Simulation summary

* tetragonal Cu3BS4 (space group I-42m, #121): DFT (PBEsol) volume 15.3 Å³ per atom
* tetragonal PtCoMg2Sb2 (space group P-4m2, #115): r2SCAN+rVV10 density of states within about 0.4 eV of the Fermi level 0.602 states/eV per atom
* orthorhombic ScBa2O3 (space group Immm, #71), +1.5% uniaxial deformation along [001]: hybrid DFT (HSE06) volume 18.5 Å³ per atom
* rhombohedral CdCN2 (space group R-3m, #166), shear strain of +1.2% between the [11-20] and [1-100] directions: DFT-LDA static permittivity 11.4
* tetragonal ordered Sn0.125Si0.875 (space group I-42m, #121), (001) plane strained biaxially by -3%, remaining dimensions unchanged: DFT (PBEsol) energy relative to the unstrained cell 25.49 meV/atom, mean in-plane stress, positive in tension -6.700 GPa
* galena (PbS), +0.5% uniaxial deformation along [110]: r2SCAN+SOC energy relative to the unstrained cell 0.127 meV/atom, uniaxial stress, positive in tension 0.325 GPa
* tetragonal BeMgSi2As4 (space group I-4, #82): PET-MAD-S 1.6 (machine-learned potential) volume 21.2 Å³ per atom
* trigonal TiGe3C4 (space group P3m1, #156): DFT (r2SCAN) volume 12.3 Å³ per atom
* rhombohedral InGeTe2 (space group R-3m, #166): PET-OMat-S (machine-learned potential) lowest optical phonon at the zone centre (negative if imaginary) 52.03 cm⁻¹
* monoclinic Zn4Au4Y2CaSr (space group C2/m, #12): PET-MAD-S 1.6 (machine-learned potential) transverse speed of sound in a polycrystal 1.666 km/s, elastic Debye temperature 198.3 K
* cubic PdZrBa2O6 (space group Fm-3m, #225): BEEF-vdW elastic constant C44 79.36 GPa, Poisson's ratio (Hill average) 0.244, longitudinal speed of sound in a polycrystal 6.200 km/s, transverse speed of sound in a polycrystal 3.610 km/s, elastic Debye temperature 492.0 K
* cubic ordered Mg0.25Cd0.75Se (space group P-43m, #215): DFT (r2SCAN) transverse speed of sound in a polycrystal 1.780 km/s, elastic Debye temperature 196.1 K
* cubic Li2ZrY (space group Fm-3m, #225), in the unit cell of YZrZn2: DFT (r2SCAN) density of states within about 0.2 eV of the Fermi level 1.188 states/eV per atom, Drude plasma energy (mean over directions) 3.915 eV, resistivity times mean free path, ρλ (mean over directions) 11.20 10⁻¹⁶ Ω m²
* rhombohedral Co2MnLa (space group R-3m, #166): SevenNet-0 (machine-learned potential) (remark: without LO-TO splitting) top optical phonon 227 cm⁻¹
* cubic CdRb2F6 (space group Fm-3m, #225): MS-PBEl (remark: doubtful: a missing or small moment may come from starting with too little spin, or none) density of states within about 0.2 eV of the Fermi level 1.099 states/eV per atom
* LaZnGaAl2 (space group Imm2): MACE-MPA-0 (machine-learned potential) volume 20.4 Å³ per atom
* 2H-MoTe2, -0.5% uniaxial deformation along [11-20]: rev-vdW-DF2 volume 25.6 Å³ per atom [lab value: unstrained MoTe2 (P63/mmc): volume = 24.96 Å³/atom (diffraction)]
* ScCu2Al3 (space group P6/mmm): PET-OMat-S (machine-learned potential) (remark: without LO-TO splitting) top optical phonon 487 cm⁻¹
* rhombohedral Au3Ag2Ca (space group R3m, #160): DFT (PBEsol) volume 19.2 Å³ per atom
* scrutinyite (PbO2): vdW-DF3-opt2 calculated band gap 0.00 eV [lab value: PbO2 (β, P42/mnm): optical gap = 1.7 eV]
* cubic Ga4As3Bi (space group P-43m, #215): DFT (PBEsol) energy of formation -0.17 eV per atom
* monoclinic LiH3S2 (space group C2/m, #12): rVV10 volume 16.4 Å³ per atom
* Cd2MgSTe2 (space group I-4m2): DFT (r2SCAN) volume 31.2 Å³ per atom
* orthorhombic Al2CaSe4 (space group Cccm, #66): MACE-MPA-0 (machine-learned potential) energy of formation -1.22 eV per atom